| Compound | Symmetry | Case | Method | Remark | Result | measured |
|---|---|---|---|---|---|---|
| aluminum phosphide (AlP) | P42/mnm, #136 | -1.5% uniaxial strain along [001] | PET-OMAD-S (machine-learned potential) | - | energy relative to the unstrained cell 1.777 meV/atom; uniaxial stress, positive in tension -1.709 GPa | - |
| HfZrMoCu | F-43m | on the lattice of HfZrMoIr | PBEsol | - | resistivity at 300 K 18.1 μΩ cm | - |
| ZrWN | P31m, #157 | on the lattice of TiWN | HSEsol | - | theoretical band gap 0.00 eV | - |
| BaGeSb | P-6m2, #187 | on the lattice of BaGeAs | HSE06 | - | density of states within about 0.2 eV of the Fermi level 0.436 states/eV per atom | - |
| BeCdSSe | Pmm2 | - | HSE06 | - | theoretical band gap 2.54 eV | - |
| Sc2GeTe | R3m, #160 | - | SG4 | - | volume 22.7 Å³ per atom | - |
| Li2CdSiS2Te2 | Fmm2, #42 | - | PBEsol | doubtful | static dielectric constant 9.6 | - |
| ReRhCoSi | F-43m, #216 | - | HSE06 | - | lowest optical phonon at the zone centre (negative if imaginary) 186.2 cm⁻¹ | - |
| VFe2Rh | I4/mmm | - | LDA | - | density of states within about 0.2 eV of the Fermi level 1.187 states/eV per atom; mean Fermi velocity 2.922 10⁵ m/s; spin polarisation near the Fermi level -15.35 %; largest spin moment on one atom 0.820 μB | - |
| Ca2N2S | C2/c | - | PET-MAD-S 1.6 (machine-learned potential) | - | formation energy -1.31 eV per atom | - |
| ordered Ga0.75Al0.25N | Amm2, #38 | -1.5% uniaxial strain along [001] | SCAN | - | theoretical smallest direct gap 2.602 eV | Ga0.75Al0.25N (alloy, P63mc): band gap = 3.95 eV (film, 106 nm, 300 K, spectroscopic ellipsometry) |
| AcZn2VN4 | I-42m, #121 | - | MACE-MPA-0+D3(BJ) (machine-learned potential) | - | lowest optical phonon at the zone centre (negative if imaginary) 115.8 cm⁻¹ | - |
| NaLiZrSe3 | C2/m | -1.6% biaxial strain in the (001) plane | HSE06 | - | volume 21.9 Å³ per atom | - |
| MnPt4 | I4/m, #87 | - | mBEEF | - | density of states within about 0.4 eV of the Fermi level 0.988 states/eV per atom; spin polarisation near the Fermi level 4.71 %; largest spin moment on one atom 4.153 μB | - |
| Sb3S2 | I4/mmm, #139 | - | r2SCAN+rVV10 | - | theoretical band gap 0.00 eV | - |
| CoNi3Si8 | Pm-3m, #221 | -1.5% uniaxial strain along [110] | r²SCAN | - | density 5.012 g/cm³; mean distance to the nearest neighbour 2.299 Å; shortest distance from Si to its first shell of neighbours 2.290 Å; longest distance from Si to its first shell of neighbours 2.324 Å; mean transverse strain 0.447 % | - |
| MgCdZn2TeSe3 | Cm, #8 | +2.25% shear strain between [010] and [001] | PBEsol | - | theoretical band gap 1.11 eV | - |
| Al4NAs3 | Amm2 | - | r²SCAN | - | lattice constant a 3.783 Å; lattice constant b 7.604 Å; lattice constant c 10.66 Å; density 3.754 g/cm³; mean distance to the nearest neighbour 2.189 Å | - |
| LaRu2Ga3 | P6/mmm, #191 | - | PBEsol | without LO-TO splitting | highest zone-center phonon frequency 263 cm⁻¹ | - |
| CaNi2SiAs | I4mm | - | PBEsol | - | density of states within about 0.2 eV of the Fermi level 0.632 states/eV per atom; shear modulus (Hill average) 55.47 GPa; Young's modulus (Hill average) 142.7 GPa; elastic constant C11 201.1 GPa; elastic constant C12 47.35 GPa; elastic constant C13 80.50 GPa | - |
| MoNAs | C2/m, #12 | - | r²SCAN | - | density 7.376 g/cm³; mean distance to the nearest neighbour 2.242 Å; lattice constant a 9.276 Å; lattice constant b 3.203 Å; lattice constant c 6.740 Å; β of the conventional cell 123.8 ° | - |
| Hf3CN | R3m, #160 | - | r2SCAN+D3(BJ)-ATM | - | formation energy -1.31 eV per atom | - |
| RbKAu2SeS | Amm2, #38 | - | r2SCAN+SOC | - | hole mass (harmonic mean over directions) 0.867 m_e | - |
| Sr6InGa2Si3 | C2, #5 | - | PBEsol | - | bulk modulus 39 GPa | - |